Simulation summary

- NiAgCu2 (P21/m), (010) surface, 6.6 Å film: DFT-PBEsol (remark: doubtful) density of states N(E) averaged over approximately E_F ± 0.2 eV 0.589 states/eV per atom
- LaNiSi (I41md): DFT-PBE density of states N(E) averaged over approximately E_F ± 0.2 eV 0.772 states/eV per atom
- ordered Al₀.₅Ga₀.₅As (No. 8): DFT (LDA) a-axis lattice constant 6.881 Å, length of lattice vector b 11.91 Å, c 6.542 Å
- magnesium oxide, slab model of the (001) surface, about 10 Å thick: optB86b-vdW electron affinity χ 1.95 eV
- ordered Cs₂Na₀.₅Li₀.₅CoF₆ (No. 160): DFT-PBEsol cell volume per atom 16.2 A^3/atom
- alpha-germanium telluride, (112̄0) surface plane, 10.5 Å film: GLLB-SC calculated E_g^dir 1.163 eV
- AlB₅N₆ (No. 157): MACE-MPA-0+D3(BJ) (machine-learned potential) E_form -1.22 eV atom⁻¹
- ordered Ga₀.₅Al₁.₅O₃ (No. 8), P dopant on an O site (PO) (site 1 of 6), 1 in 18: DFT-PBEsol a-axis lattice constant 11.97 Å, length of lattice vector b 2.980 Å, c 5.861 Å, average nearest-neighbor distance at the 3-coordinate dopant site 2.314 Å, relative change in volume per atom 4.090 %
- monoclinic zirconia (No. 14), (010) surface plane, 10.5 Å film: HSE06@PBE calculated E_gap 3.51 eV [expt.: bulk ZrO2 (P21/c): band gap = 5.5 eV]
- RuNiAl₂ (No. 123): DFT-PBEsol bulk modulus K 192 GPa
- La₃CuGeSe₇ (No. 173), neutral antisite Ge on the Se sublattice (GeSe) (site 1 of 3), 24-atom cell: DFT-PBE net μ_spin per cell 2 Bohr magnetons, largest local magnetic moment (spin contribution) 0.390 Bohr magnetons
- ScInGa₂O₆ (No. 146): DFT-PBEsol formation energy referenced to the R3 phases of ScIn₃O₆ and ScGa₃O₆ 7.411 meV per atom
- HfSn3Se8 (P2/m), sheet, 2 layers: PBE+D3(BJ) energy of cleavage 0.38 J/m^2
- GeCrTe₃ (No. 148), two-dimensional structure, 2 layers: hybrid DFT (HSE06) electron affinity χ 4.29 eV
- YSc2N3 (P-3m1), (10-10) surface, 11.3 Å film: DFT (LDA) (remark: doubtful: it includes the strain energy of another functional's geometry) E_surf 3.28 J/m^2
- ordered Al₂Sn₀.₅Si₀.₅O₅ (No. 38): HSE06@PBE calculated E_gap 5.50 eV
- ordered GaTe₀.₂₅Se₀.₅S₀.₂₅ (No. 156), neutral interstitial S (Sᵢ), 32-atom cell, from the pure elements: r2SCAN+D4 (remark: doubtful: it includes the strain energy of another functional's geometry) defect formation enthalpy ΔH_f 0.88 eV
- rhombohedral germanium selenide, two-dimensional structure, 1 layer: rev-vdW-DF2 E_form -0.08 eV atom⁻¹
- BaMg₂Bi₂ (No. 164), neutral Ba vacancy (VBa), under +1.5% of biaxial strain in the (0001) plane, 30-atom cell, from the pure elements: SevenNet-l3i5 (machine-learned potential) defect formation enthalpy ΔH_f 2.55 eV
- theta-Al2O3 (C2/m), (100) surface, 11.4 Å film: PBE+D3(BJ) electron affinity χ 2.27 eV [expt.: Al2O3 (phase not stated): electron affinity = 1.92 eV]
- iron diselenide (No. 205): DFT (r2SCAN) (remark: doubtful: so small a gap may close between the k-points) calculated E_gap 0.10 eV [expt.: FeSe2 (Pnnm): band gap = 0.9 eV]
- MgGaAlO₄ (No. 74), neutral O vacancy (VO) (next to 1 Al, 2 Ga and 1 Mg), 28-atom cell: DFT-PBEsol average outward displacement of the defect's nearest neighbors -0.060 Å, maximum atomic displacement in the host lattice 0.139 Å
- cesium cadmium bromide (No. 194), In dopant on a Cd site (InCd), 1 in 6: PBEsol+D3 (remark: doubtful: it includes the strain energy of another functional's geometry) substitutional energy 0.68 eV
- thallium arsenic selenide (No. 160): MACE-MPA-0 (machine-learned potential) cell volume per atom 31.7 A^3/atom [expt.: volume = 28.50 Å³/atom (diffraction)]